Calculated properties

MgSiN2 [R-3m, rhombohedral] / DFT (PBEsol) / rigidity modulus: 196 GPa / Young's modulus (Y): 459 GPa [expt.: MgSiN2 (Pna21): shear modulus = 113 GPa (powder), Young's modulus = 281 GPa (ceramic)]
GaGe2As [R3m, rhombohedral] / DFT (r2SCAN) / rigidity modulus: 51 GPa / Young's modulus (Y): 123 GPa
V2MnB2 [P4/mbm] / DFT (r2SCAN) / rigidity modulus: 232 GPa / Young's modulus (Y): 552 GPa
ZrNbMn3Ga [P-3m1, trigonal] / DFT (r2SCAN) / rigidity modulus: 84 GPa / Young's modulus (Y): 195 GPa
ScMgCCl [P63mc, hexagonal] / DFT (r2SCAN) / rigidity modulus: 40 GPa / Young's modulus (Y): 103 GPa
Cr3Sb [Pm-3n] / DFT (r2SCAN) / rigidity modulus: 32 GPa / Young's modulus (Y): 84 GPa
ScRh2 [Fd-3m, cubic] / DFT (r2SCAN) / rigidity modulus: 81 GPa / Young's modulus (Y): 213 GPa
SrMn2ScAsO3 [I4mm] / DFT (r2SCAN) / rigidity modulus: 57 GPa / Young's modulus (Y): 142 GPa
Zr2TaFe6 [P-3m1, trigonal] / DFT (r2SCAN) / rigidity modulus: 93 GPa / Young's modulus (Y): 231 GPa
ScIr3B [Pm-3m, cubic] / DFT (r2SCAN) / rigidity modulus: 132 GPa / Young's modulus (Y): 338 GPa
MoCr3H4 [P63/mmc, hexagonal] / DFT (PBEsol) / rigidity modulus: 162 GPa / Young's modulus (Y): 404 GPa
Sr2PbTeSe2 [I4/mmm, tetragonal] / r2SCAN+rVV10 / rigidity modulus: 27 GPa / Young's modulus (Y): 67 GPa
TaFe3Co8Ga4 [P4/mmm, tetragonal] / DFT (r2SCAN) / rigidity modulus: 101 GPa / Young's modulus (Y): 258 GPa
wurtzite AlN / DFT (r2SCAN) / rigidity modulus: 133 GPa / Young's modulus (Y): 329 GPa [expt.: shear modulus = 131 GPa (ceramic, average over several tests, plate impact tests), Young's modulus = 340 GPa (ceramic, 98% AlN)]
Ag3(HSeO4)(SeO4) [Cc, monoclinic] / DFT (r2SCAN) / rigidity modulus: 8 GPa / Young's modulus (Y): 22 GPa
InMoO3 [R3c] / r2SCAN+U / rigidity modulus: 69 GPa / Young's modulus (Y): 185 GPa
Co2SbO6 [P-31m, trigonal] / DFT (r2SCAN) / rigidity modulus: 131 GPa / Young's modulus (Y): 335 GPa
MgHg4Se5 [I-4m2] / r2SCAN+rVV10 / rigidity modulus: 13 GPa / Young's modulus (Y): 36 GPa
V4Mn [I4/m, tetragonal] / DFT (r2SCAN) / rigidity modulus: 65 GPa / Young's modulus (Y): 174 GPa
NiCoRuO4 [Imma, orthorhombic] / r2SCAN+U / rigidity modulus: 58 GPa / Young's modulus (Y): 157 GPa
Co2Be [I4/mcm, tetragonal] / DFT (r2SCAN) / rigidity modulus: 102 GPa / Young's modulus (Y): 260 GPa
Y3Rh2Sb3 [P21/m, monoclinic] / DFT (r2SCAN) / rigidity modulus: 43 GPa / Young's modulus (Y): 113 GPa
HfCoNi4 [F-43m, cubic] / DFT (r2SCAN) / rigidity modulus: 102 GPa / Young's modulus (Y): 262 GPa
VNiRh4Ga2 [P4/mmm, tetragonal] / DFT (PBEsol) / rigidity modulus: 80 GPa / Young's modulus (Y): 215 GPa
Li2V(PO4)F2 [Pna21, orthorhombic] / r2SCAN+U / rigidity modulus: 41 GPa / Young's modulus (Y): 102 GPa
Rb4Ti2NH2OF15 [P1, triclinic] / DFT (r2SCAN) / rigidity modulus: 9 GPa / Young's modulus (Y): 24 GPa
LiCaCuGeSe4 [I-4, tetragonal] / DFT (r2SCAN) / rigidity modulus: 10 GPa / Young's modulus (Y): 26 GPa
BaNiFe10TcO19 [P63mc, hexagonal] / DFT (r2SCAN) / rigidity modulus: 77 GPa / Young's modulus (Y): 201 GPa
Nb2Mn4Si5 [Ibam, orthorhombic] / DFT (PBEsol) / rigidity modulus: 115 GPa / Young's modulus (Y): 289 GPa
Mn3GeC [I4/mcm, tetragonal] / DFT (r2SCAN) / rigidity modulus: 92 GPa / Young's modulus (Y): 227 GPa
Bi2Se3 [Fddd, orthorhombic] / r2SCAN+D4 / rigidity modulus: 18 GPa / Young's modulus (Y): 45 GPa [expt.: Bi2Se3 (R-3m): Young's modulus = 110.2 GPa (Se-deficient, Bi-rich, c-axis-oriented film on InP(111), nanoindentation)]
Nb3S4 [C2/m, monoclinic] / r2SCAN+rVV10 / rigidity modulus: 67 GPa / Young's modulus (Y): 168 GPa